Q: What does r2SCAN give for Ba4SbAs3O14 [C2/m]?
A: The average volume per atom is 13.5 Å³/atom.

Q: What does MS-PBEl give for cubic AuCuY<sub>2</sub> [No. 225]?
A: The average volume per atom is 22.1 Å³/atom.

Q: What does r2SCAN give for cubic CHf<sub>2</sub>Ru<sub>6</sub> [No. 225]?
A: The average volume per atom is 14.0 Å³/atom.

Task: estimate the HSEsol result for monoclinic C<sub>4</sub>SiTa<sub>2</sub>Ti [No. 10].
Answer: average volume per atom 10.0 Å³/atom

Task: estimate the r2SCAN result for rhombohedral ordered Sc<sub>0.2</sub>Al<sub>0.4</sub>Ga<sub>0.4</sub>N [No. 160].
Answer: average volume per atom 11.6 Å³/atom

Task: estimate the r2SCAN result for Ba3SrZnCd [Amm2].
Answer: average volume per atom 43.9 Å³/atom

Task: estimate the PET-OMat-S (machine-learned potential) result for rhombohedral Hg<sub>2</sub>Pb<sub>2</sub>Te<sub>7</sub>Zn<sub>3</sub> [No. 160].
Answer: average volume per atom 36.4 Å³/atom

Task: estimate the r2SCAN result for cubic CaInLaZn [No. 216].
Answer: average volume per atom 27.9 Å³/atom

Task: estimate the mBEEF result for tetragonal In<sub>2</sub>SSn [No. 122] (+2.25% uniaxial deformation along [110]).
Answer: average volume per atom 31.6 Å³/atom

Task: estimate the PBEsol result for antiperovskite InNTi<sub>3</sub>.
Answer: average volume per atom 14.3 Å³/atom

Q: What does LDA give for aluminium arsenide (AlAs) (under 6 GPa pressure)?
A: The average volume per atom is 20.9 Å³/atom.
In experiments on AlAs (F-43m) at ambient pressure, the volume is 22.67 Å³/atom (diffraction).

Q: What does PBEsol give for tetragonal Hf<sub>2</sub>Ir<sub>3</sub>Mg [No. 123]?
A: The average volume per atom is 16.4 Å³/atom.

Task: estimate the WC result for cubic HgNi [No. 221] (-2.25% (001) biaxial strain).
Answer: average volume per atom 14.5 Å³/atom
Experiment gives unstrained HgNi (P4/mmm) a volume of 13.98 Å³/atom (diffraction).

Q: What does r2SCAN give for orthorhombic CoLaSi<sub>3</sub> [No. 42]?
A: The average volume per atom is 16.7 Å³/atom.

Task: estimate the HSE06 result for GdGa3O6 [R3] (-2.4% uniaxial strain along [0001]).
Answer: average volume per atom 10.6 Å³/atom

Task: estimate the r2SCAN result for Ag2Al [I4/mmm].
Answer: average volume per atom 16.3 Å³/atom

Q: What does r2SCAN give for InGa4N3As2 [R3m]?
A: The average volume per atom is 16.4 Å³/atom.

Task: estimate the r2SCAN result for tetragonal LaN<sub>3</sub>Zr<sub>2</sub> [No. 139].
Answer: average volume per atom 14.2 Å³/atom

Q: What does PBEsol give for cubic AlAu<sub>2</sub>Y [No. 225]?
A: The average volume per atom is 19.1 Å³/atom.

Q: What does r2SCAN give for hexagonal LuN<sub>4</sub>Sc<sub>3</sub> [No. 187]?
A: The average volume per atom is 14.1 Å³/atom.

Q: What does PET-OMAD-S (machine-learned potential) give for tetragonal Ba<sub>4</sub>C<sub>2</sub>CuNaO<sub>10</sub> [No. 121] (under 6 GPa pressure)?
A: The average volume per atom is 13.4 Å³/atom.

Q: What does r2SCAN give for rhombohedral ordered Mg<sub>0.5</sub>Cd<sub>1.5</sub>PbO<sub>4</sub> [No. 166]?
A: The average volume per atom is 14.0 Å³/atom.

Task: estimate the r2SCAN result for orthorhombic Rh<sub>5</sub>Ti [No. 65].
Answer: average volume per atom 13.9 Å³/atom

Task: estimate the PET-MAD-S 1.6 (machine-learned potential) result for tetragonal ordered Mg<sub>0.8</sub>Cd<sub>0.2</sub>O [No. 87].
Answer: average volume per atom 10.1 Å³/atom

Q: What does r²SCAN+rVV10 give for Cd2As2O7 [C2/c]?
A: The average volume per atom is 13.6 Å³/atom.
As measured, Cd2As2O7 (C2/m) has a volume of 13.55 Å³/atom (293 K, diffraction).

Q: What does TM give for tetragonal ordered Hf<sub>0.75</sub>Zr<sub>0.25</sub>O<sub>2</sub> [No. 115] (-1.5% (100) biaxial strain)?
A: The average volume per atom is 10.9 Å³/atom.

Task: estimate the N12 result for tetragonal AlH<sub>5</sub>K<sub>2</sub> [No. 123].
Answer: average volume per atom 15.1 Å³/atom

Task: estimate the HSE12s result for orthorhombic GeNiSiZr [No. 31].
Answer: average volume per atom 14.9 Å³/atom

Task: estimate the r²SCANh result for FeScF6 [R-3].
Answer: average volume per atom 14.0 Å³/atom

Q: What does HSE06 give for CsAgCl2 [P4/nmm]?
A: The average volume per atom is 32.6 Å³/atom.
In the lab, CsAgCl2 (Cmcm) shows a volume of 29.84 Å³/atom (diffraction).

Task: estimate the PET-OMat-S (machine-learned potential) result for orthorhombic Ge<sub>6</sub>TaZr<sub>2</sub> [No. 21].
Answer: average volume per atom 17.7 Å³/atom

Q: What does MS0 give for L12 Pt3Sn [Pm-3m] (-1% biaxial strain in the (001) plane)?
A: The average volume per atom is 15.6 Å³/atom.
Experimentally, unstrained Pt3Sn (Pm-3m) has a volume of 16.00 Å³/atom (diffraction).